Simulation summary

crystal  symmetry  case  method  calculated E_gap [eV]  expt.
Cs3Au3P2  R-3m  +0.75% uniaxial strain along [11-20]  SCAN+rVV10  1.25  -
Ga₃B₄As₇  R3m, No. 160  -  DSH  0.93  -
Zr₂VAl₃  R3̄m, No. 166  -2.4% axial strain in the [0001] direction  MS2  0.00  -
Cs₂ThAu₂Te₄  C2/m, No. 12  -  r²SCAN50  3.38  -
ZrHf₂NbN₄  P4/mmm, No. 123  -  AM05  0.00  -
Sc₄Au₄Sn₃Ge  P4̄3m, No. 215  -  HSE06 hybrid DFT  0.37  -
Ga2AlSb3  I-4m2  -  GLLB-SC  0.79  -
LaZrTaO₆  P3̄1c, No. 163  -  HSE06 hybrid DFT  5.92  -
Sn₂HfSiO₈  Cmm2, No. 35  -  HISS  4.97  -
TaGa2Al  I-4m2  -  HSE06 hybrid DFT  0.00  -
Cd2Mg2S3Se  Pmm2  -  HSE06 hybrid DFT  2.81  -
InGeSb  P6₃mc, No. 186  at the lattice parameters of InSnSb  HSE06 hybrid DFT  0.00  -
Nb₃Cu  Cmmm, No. 65  at the lattice parameters of Nb₃Pd  v2-sregTM  0.00  -
Ba₃Sc₂ZrSO₈  C2/m, No. 12  -  HSE06 hybrid DFT  0.00  -
IrPSe  Pmn21  -  HSE06 hybrid DFT  1.55  -
AgTaCl₆  R3̄, No. 148  1 GPa  HSE06 hybrid DFT  3.22  -
1T-hafnium(IV) selenide  P3̄m1, No. 164  1 GPa  evGW0@r²SCAN  1.30  HfSe2 (P-3m1) at ambient pressure: band gap 1.1 eV
HfPdAgSn  F4̄3m, No. 216  at the lattice parameters of HfPdAgAl  LAK  0.00  -
MgNi2Al  P63/mmc  -  DFT (PBEsol)  0.00  -
AcKSe₂  R3̄m, No. 166  (0001) biaxial strain, ε = -2%  HSE06 hybrid DFT  3.21  -
lithium gallium diselenide  P4̄m2, No. 115  -  LMBJ  2.47  LiGaSe2 (Pna21): band gap 3.65 eV (single crystal, 298 K)
Cd₃SnS₃Te  R3m, No. 160  -  LC-ωPBE  6.34  -
beta-krypton(II) fluoride  P4₂/mnm, No. 136  2 GPa  WC  2.61  -
GaAl5PAs5  P3m1  -2.4% biaxial strain in the (0001) plane  GW (G₀W₀@r²SCAN)  1.99  -